When Bi2MoO6 (P21/c) is calculated with r²SCAN+rVV10, the calculated minimum vertical gap between the valence and conduction bands is 2.65 eV.
When demicheleite-(Br) (bismuth sulfobromide) (on the r2SCAN+rVV10 structure) is calculated with B3LYP (remark: it relaxed far from the starting structure), the calculated minimum vertical gap between the valence and conduction bands is 3.19 eV. Measurements on BiSBr (Pnma) find a smallest direct gap of 2.03 eV (film, photothermal deflection spectroscopy).
We ran r²SCAN0 on zinc-blende boron nitride and found that its calculated minimum vertical gap between the valence and conduction bands is 11.90 eV. Experimentally, BN (hexagonal (h-BN), P63/mmc) has a smallest direct gap of 6.45 eV (film, doped, 300 K, photocurrent excitation spectroscopy).
When defect chalcopyrite HgIn2Te4 (I-4) is calculated with vdW-DF-cx, the calculated minimum vertical gap between the valence and conduction bands is 0.45 eV. Experimentally, it has a band gap of 0.86 eV (defect chalcopyrite, 298 K, structure assignment uncertain).
When orthorhombic perovskite terbium orthoferrite is calculated with HSE06 (remark: 4f levels left out), the calculated minimum vertical gap between the valence and conduction bands is 3.63 eV.
We ran revPBE on Tl2TeBr6 (P4/mnc) (remark: it relaxed far from the starting structure) and found that its calculated minimum vertical gap between the valence and conduction bands is 2.55 eV. In the lab, it shows an optical gap of 2.06 eV (optical).
We ran rev-vdW-DF2 on cadmium telluride and found that its calculated minimum vertical gap between the valence and conduction bands is 0.52 eV. In experiments on it, the band gap is 1.44 eV (β, 300 K).
We ran RPBE on Sb2O5 (C2/c) and found that its calculated minimum vertical gap between the valence and conduction bands is 0.54 eV.
When Na2Te (Fm-3m) (on the r2SCAN+rVV10 structure) is calculated with HSE06, the calculated minimum vertical gap between the valence and conduction bands is 2.93 eV.
When phenacite-type lithium tungstate is calculated with HSEsol, the calculated minimum vertical gap between the valence and conduction bands is 6.94 eV.
We ran HSE06 on Ca5(BO3)3F (Cm) (on the r2SCAN structure) and found that its calculated minimum vertical gap between the valence and conduction bands is 6.04 eV.
When corundum-type Mg4Ta2O9 (on the r2SCAN structure) is calculated with CAM-B3LYP, the calculated minimum vertical gap between the valence and conduction bands is 9.19 eV.